Simulation summary

[PW91] MgCdSi (I-4m2): electronic density of states near the Fermi level (within about 0.2 eV) = 0.479 states/eV per atom, average v_F = 6.954 10⁵ m/s
[PBEsol] akimotoite (MgSiO3): ΔE relative to P21/c = 51.85 meV per atom
[PET-OMAD-S (machine-learned potential)] rutile VO2 (P42/mnm), +0.5% biaxial strain in the (001) plane: volume per atom = 9.6 A^3/atom; vs experimental value: unstrained VO2 (P42/mnm): volume = 9.77 Å³/atom (diffraction)
[optB88-vdW] 1T-TaSe2 (P-3m1): electronic density of states near the Fermi level (within about 0.2 eV) = 0.591 states/eV per atom, average v_F = 4.591 10⁵ m/s
[SevenNet-l3i5+D3(BJ) (machine-learned potential)] ordered WS1.5Te0.5 (P3m1), uniaxial [1-100] strain of -3.6%: volume per atom = 18.8 A^3/atom
[PBE+D3(BJ)] Hf5S2Se8 (P-3m1), +3% biaxial strain in the (0001) plane: length of lattice vector a = 3.805 Å, cell length c = 29.68 Å, density = 7.088 g cm⁻³, average nearest-neighbor distance = 2.655 Å, min. S–1NN distance = 2.566 Å, longest center-to-vertex distance in the S coordination polyhedron = 2.566 Å
[LDA] MoS2, sheet, +1% uniaxial strain along a shortest lattice vector, other dimensions held: lowest zone-center optical phonon frequency (negative if imaginary) = 288.0 cm-1
[PBE] Ni4Si3Ge (Pm): volume per atom = 12.6 A^3/atom
[MACE-MPA-0 (machine-learned potential)] CaHfRu4Ge4 (C2/m): lowest zone-center optical phonon frequency (negative if imaginary) = -36.35 cm-1
[PBE] TaVS5 (Pm), at 6 GPa: computed band-gap energy = 0.00 eV
[PET-MAD-S 1.6+D3(BJ) (machine-learned potential)] Ga3AlO6 (Cm), -0.8% uniaxial strain along [010]: total energy per atom referenced to zero strain = 0.617 meV per atom, axial stress under uniaxial loading (tensile positive) = -2.460 GPa
[LDA] Ru3Co4Ni (Amm2): electronic density of states near the Fermi level (within about 0.2 eV) = 1.205 states/eV per atom, spin polarization near the Fermi level = -4.79 %, maximum local spin moment = 1.422 μ_B
[r²SCAN+D4] ordered In0.6Al0.4P (I-4m2), under biaxial strain of +1% in the (001) plane: direction-averaged hole mass m_h (harmonic mean) = 0.283 m_0
[PBEsol] TiNb3N2 (Imm2): computed band-gap energy = 0.00 eV
[vdW-DF-C09] InGaAsBi (Cm): volume per atom = 30.4 A^3/atom
[EAM (force field)] Co3Pd2Ni3 (Pm), +2% biaxial strain in the (001) plane: volume per atom = 12.4 A^3/atom
[PBEsol] In5GaP6 (P3m1), uniaxial [0001] strain of -0.75%: strain averaged over the two transverse directions = 0.179 %
[Stillinger-Weber (force field)] CdHgS2 (P-4m2), +2.25% shear strain between [110] and [001]: lowest zone-center optical phonon frequency (negative if imaginary) = 102.4 cm-1
[PET-OMAD-S (machine-learned potential)] ordered Al0.625In0.375P0.25As0.25Sb0.5 (Cm), under biaxial strain of -0.8% in the (010) plane: volume per atom = 26.7 A^3/atom
[PBE] In2GaSb3 (P3m1), uniaxial [0001] strain of -2%: volume per atom = 34.3 A^3/atom
[r2SCAN] ordered Sn0.25Si0.625Ge0.125 (P3m1), uniaxial [11-20] strain of +1%: length of lattice vector a = 4.058 Å, cell length c = 13.37 Å, density = 3.899 g cm⁻³, average nearest-neighbor distance = 2.451 Å, min. Si–1NN distance = 2.383 Å, longest center-to-vertex distance in the Si coordination polyhedron = 2.601 Å
[PBE] LiNiO2 (Fd-3m): electronic density of states near the Fermi level (within about 0.4 eV) = 0.521 states/eV per atom, spin polarization near the Fermi level = 96.51 %, maximum local spin moment = 0.771 μ_B, E − E(R-3m ordering) = 0.197 meV per atom
[PBE] La3AlGe (Pm-3m): E_form = -0.10 eV per atom
[PBE] Sc2InN3 (Immm), uniaxial [100] strain of -1.2% (remark: without LO-TO splitting): highest Γ-point phonon frequency = 542 cm-1
[MACE-MPA-0 (machine-learned potential)] Li3Mn3SbO8 (C2/m), +1.2% biaxial strain in the (001) plane: total energy per atom referenced to zero strain = 1.748 meV per atom, ⟨σ_∥⟩ (tension positive) = 2.042 GPa
[PET-MAD-S 1.6 (machine-learned potential)] BaSb2 (P21/m), uniaxial [010] strain of +1.5%: total energy per atom referenced to zero strain = 1.038 meV per atom, axial stress under uniaxial loading (tensile positive) = 0.612 GPa
[PBE] YTaFe4 (P-6m2), spins ferromagnetic: electronic density of states near the Fermi level (within about 0.4 eV) = 0.999 states/eV per atom, spin polarization near the Fermi level = -11.45 %, maximum local spin moment = 1.901 μ_B
[PET-MAD-S 1.6+D3(BJ) (machine-learned potential)] Rb2WO4 (C2/m), under biaxial strain of +1.5% in the (001) plane: total energy per atom referenced to zero strain = 1.719 meV per atom, ⟨σ_∥⟩ (tension positive) = 0.882 GPa
[rev-vdW-DF2] VSiCSn (R3m): density = 5.335 g cm⁻³, average nearest-neighbor distance = 2.173 Å, length of lattice vector a = 3.187 Å, cell length c = 44.54 Å, mean first-shell distance ⟨R⟩ for the V site = 2.513 Å
[WC] orthorhombic La2Ti2O7 (Cmc21), uniaxial ε_[010] = -3.6%, ε_⊥ = 0 (remark: doubtful): direction-averaged hole mass m_h (harmonic mean) = 1.976 m_0
[MACE-MPA-0 (machine-learned potential)] Ta3W2Ru5 (P4/mmm): shear modulus (VRH average) = 77.91 GPa, isotropic Young's modulus in the Voigt–Reuss–Hill (VRH) scheme = 210.7 GPa, elastic constant C11 = 414.0 GPa, elastic constant C12 = 141.8 GPa, elastic constant C13 = 184.8 GPa, elastic constant C33 = 300.0 GPa
[GFN1-xTB (tight binding)] ordered Ge0.5Si2.5N4 (I-4), (001)-plane biaxial strain: +3%, cell clamped out of plane: total energy per atom referenced to zero strain = 25.41 meV per atom, ⟨σ_∥⟩ (tension positive) = 12.04 GPa